First-principles data

According to r2SCAN meta-GGA, Ba6PtCu (P-31c) has a shortest Ba–Pt bond length of 3.15 angstrom and a shortest Ba–Cu bond length of 3.28 angstrom.

According to r2SCAN meta-GGA, NaCa2HgF8 (Pmmm) has an average volume per atom of 13.5 Å^3/atom.

In experiments on VOF2 (phase not stated), the density is 3.396 g/cm³ (293 K, pycnometry). According to r²SCAN+U, VOF2 (C2) has a G of 43.0 GPa, a modulus of elasticity of 88.3 GPa, a Poisson ratio of 0.03, a ρ of 3.49 g/cc, a modulus of hydrostatic compression of 25.0 GPa and a universal elastic anisotropy index of 2.3.

According to r2SCAN meta-GGA, TaNbZn (Cmme) has an ε_2 at 3 eV excluding the intraband (Drude) term of 18 and an ε_2 at 5 eV excluding the intraband (Drude) term of 12.

According to r²SCAN+rVV10, Ba2BeUS5 (Cmc2_1) has a maximum sphere-projected spin moment of 1.88 μ_B and a relative energy of the lowest-lying non-altermagnetic spin structure (lowest altermagnet taken as zero) of -0.5 meV per magnetic atom.

According to HSE06 hybrid DFT, Cs2ZnV3F12 (R-3m) has a computed energy gap for one spin direction of 8.43 eV.

At the r2SCAN meta-GGA level, VAuAl (P4/nmm) shows an elastic stiffness C11 of 153 GPa, an elastic stiffness C12 of 94.9 GPa, an elastic stiffness C13 of 97.5 GPa, an elastic stiffness C33 of 203 GPa, an elastic stiffness C44 of 62.3 GPa and an elastic stiffness C66 of 84.0 GPa.

At the r2SCAN meta-GGA level, Zr5PdZn4 (P4/mmm) shows an unscreened Drude plasma energy of 2.52 eV, a minimum Drude plasma frequency over polarization directions of 1.68 eV, an energy of the lowest-lying plasmon of 15.01 eV, a solar energy absorption of an opaque layer of 43 %, a visible light transmission (VLT) through a 10 nm film of 21 % and a spectral width of the hyperbolic regime of 0.00 eV.

According to r2SCAN meta-GGA, Hf3MnFe8 (R3m) (remark: metallic, and in good metals electrons carry most of the heat) has a Pugh's ductility index (B/G) of 1.65, a compressional wave velocity of 5.22 km/s, a shear wave velocity of 3.02 km/s, a v_m of 3.35 km/s, a Debye temp. of 414 K and a minimum lattice thermal conductivity κ_min of 1.1 W/m·K.

In experiments on TiTe2 (P-3m1), the band gap is 0 eV (metallic, no gap). At the HSE06 hybrid DFT level, titanium ditelluride (R-3m) shows a computed E_gap of 0.00 eV.

At the r²SCAN shifted to the HSE06 gap level, YInS3 (R-3) shows a refractive index n (λ → ∞) of 2.51, a clamped-ion dielectric permittivity ε(∞) of 6.30, a refractive index at 589 nm of 2.69, a double refraction at long wavelengths of 0.019, a birefringence at 589 nm of 0.004 and an Abbe's number of 9.9.

At the r²SCAN+U shifted to the HSE06 gap level, RbHgCrF6 (P312) shows a threshold energy for direct absorption of 1 per micrometer of 4.35 eV, a computed energy difference ΔE (absorption onset minus band gap) of 0.24 eV, a threshold energy for direct absorption of 10 per micrometer of 4.86 eV, an optical absorption coefficient for vertical transitions at a wavelength of 589 nm of 0.00 per μm and an ideal PCE at 0.5 μm absorber thickness (direct transitions only) of 0.0 %.

According to r2SCAN meta-GGA, NaLi2Ru6O12 (P-6) has a Drude plasma energy ħΩ_p of 2.22 eV, an RMS Fermi velocity of 2.51 ×10⁵ m/s, a product of electrical resistivity ρ and carrier mean free path λ of 29.3 ×10⁻¹⁶ Ω m², a ħω_p,min of 0.43 eV, a max. plasma freq. of 3.79 eV and a ρλ product along the best axis of 10.4 ×10⁻¹⁶ Ω m².

According to r²SCAN+rVV10, NaLiPb2Br6 (R3) has an abs(C_Q) for Li of 0.0095 MHz and a highest ν_NQR(Li) of 0.0048 MHz.

According to r2SCAN meta-GGA, Mg3Ga4Al (Pmma) has a formation energy per atom of -0.06 eV atom⁻¹.

According to r²SCAN shifted to the HSE06 gap, Ba3MgSn2 (Ibam) has a computed energy difference ΔE (absorption onset minus band gap) of 0.24 eV, a threshold energy for direct absorption of 10 per micrometer of 1.18 eV, an optical absorption coefficient for vertical transitions at a wavelength of 589 nm of 63 per μm and an ideal PCE at 0.5 μm absorber thickness (direct transitions only) of 15.6 %.

At the r2SCAN meta-GGA level, La10In3Sn3 (P-62m) shows a Drude plasma energy ħΩ_p of 1.37 eV, an RMS Fermi velocity of 2.01 ×10⁵ m/s, a product of electrical resistivity ρ and carrier mean free path λ of 56.6 ×10⁻¹⁶ Ω m², a ħω_p,min of 1.07 eV, a max. plasma freq. of 1.84 eV and a ρλ product along the best axis of 34.0 ×10⁻¹⁶ Ω m².

At the r²SCAN+U level, Fe2(SeO4)3 (P21/c) shows an average Bader volume per Fe atom of 7.6 Å³, an average Bader volume per Se atom of 8.1 Å³ and an average Bader volume per O atom of 15.7 Å³.

According to r2SCAN meta-GGA, Ti12CuIn3 (P4/mmm) has a V_zz at the Cu nucleus of -0.76 ×10²¹ V/m², a η of the EFG at Cu of 0.00, an abs(C_Q) for Cu of 4.04 MHz and a highest ν_NQR(Cu) of 2.02 MHz.

According to r2SCAN meta-GGA, K4RaU3O12 (R-3m) has a computed E_gap of 2.32 eV.

At the r²SCAN+rVV10 level, SrIn2Bi2 (P6_3/mmc) shows a D(E_F) with spin-orbit interaction of 0.06 per eV per atom.

According to r2SCAN meta-GGA, CaHf3Zr2N6 (C2/m) has a computed band gap with SOC of 0.00 eV.

According to r2SCAN meta-GGA, Sc2Ni3Rh3 (Pmmm) has a lightness in the CIE L*a*b* color space of 79, a CIE a* of -1, a yellowness (b*) of -2 and a CIELAB chroma C* of 2.

At the r2SCAN meta-GGA level, Y2ZrPd3Al3 (Amm2) shows an average volume per atom of 19.1 Å^3/atom.

According to r2SCAN meta-GGA, Hf2Nb3Ge4 (P21/c) has a per-atom electron population of the occupied Hf(5d) states of 3.1, an occupied Hf 5d band center relative to the Fermi level of -2.86 eV, a per-atom electron population of the occupied Nb(4d) states of 4.4, an occupied Nb 4d band center relative to the Fermi level of -2.84 eV, a per-atom electron population of the occupied Ge(4s) states of 1.2 and an occupied Ge 4s band center relative to the Fermi level of -9.93 eV.

At the r2SCAN meta-GGA level, Sc4GeAs2S (P2/m) shows an ε_2 at 3 eV excluding the intraband (Drude) term of 11 and an ε_2 at 5 eV excluding the intraband (Drude) term of 7.7.

According to r²SCAN+rVV10, PaTe2Cl2 (C2/m) has a shortest Pa–Cl bond length of 2.73 angstrom and a distance between nearest tellurium atoms of 2.88 angstrom.

At the r²SCAN+U shifted to the HSE06 gap level, GeWO4 (C2/c) shows a refractive index along the b axis at 589 nm of 2.42, a RI at 589 nm (close to the ab-plane normal) of 2.71 and a n(589 nm) at 5° from the a axis of 3.04.

According to r2SCAN meta-GGA, SrTa4S8 (C2/m) has an average net Bader charge per Sr atom of 1.60 e, an average net Bader charge per Ta atom of 1.80 e and an average net Bader charge per S atom of -1.10 e.

At the r2SCAN meta-GGA level, TiRhIr2Al4 (R-3m) shows a DOS at the Fermi level of 0.41 per eV per atom.

At the r²SCAN+U level, double perovskite La2NiIrO6 shows a V_zz at the La nucleus of -9.76 ×10²¹ V/m², a η of the EFG at La of 0.66, an abs(C_Q) for La of 48.6 MHz, a highest ν_NQR(La) of 9.93 MHz, a V_zz at the Ni nucleus of 2.03 ×10²¹ V/m² and a η of the EFG at Ni of 0.61.

At the r2SCAN meta-GGA level, YbMgSi (Pnma) shows a formation energy per atom of -0.53 eV atom⁻¹.